First-principles data

| Formula | Symmetry | Theory | Result | expt. |
|---|---|---|---|---|
| baryte (barium sulfate) | - | DFT-HSE06 | calculated direct gap E_g^dir 8.13 eV | - |
| C14 LaOs₂ | - | AM05 | E_form 0.01 eV/atom | - |
| Ir3Ge7-type molybdenum antimonide | - | r2SCAN+rVV10 | unit cell dimension a 9.585 angstrom | a = 9.569 Å (cubic Ir3Ge7-type, 300 K, powder X-ray diffraction) |
| cubic cesium lead trichloride | - | PBE0 | modulus of elasticity in shear (isotropic) 9.87 GPa; polycrystalline Young's modulus E 25.9 GPa; Poisson's ratio (polycrystalline average) 0.311; elastic modulus C11 52.0 GPa; elastic modulus C12 8.3 GPa; elastic modulus C13 8.3 GPa | shear modulus = 5.67 GPa (cubic perovskite, single crystal, 323 K, isotropic Hill average from single-crystal elastic constants, ultrasonic pulse), Poisson's ratio = 0.373 (cubic perovskite, single crystal, 323 K, isotropic Hill average from single-crystal elastic constants, ultrasonic pulse) |
| pyrite-type manganese diselenide | - | BLYP | unit cell dimension a 6.526 angstrom | a = 6.417 Å (pyrite) |
| cubic double perovskite barium zinc tungstate | - | DFT-r2SCAN | unit cell dimension a 8.129 angstrom | a = 8.118 Å (powder XRD) |
| perovskite barium tin oxide | - | DFT-r2SCAN | ε_s 18.3 | static permittivity = 18 (298 K, at 2.5 MHz) |
| beta-FeB | Pnma | DFT-HSE06 | unit cell dimension a 5.646 angstrom; length of lattice vector b 2.963 angstrom; unit-cell edge length c 4.229 angstrom | a = 5.51, b = 2.95, c = 4.06 Å (powder, room-temperature XRD, on the paper's own axes) |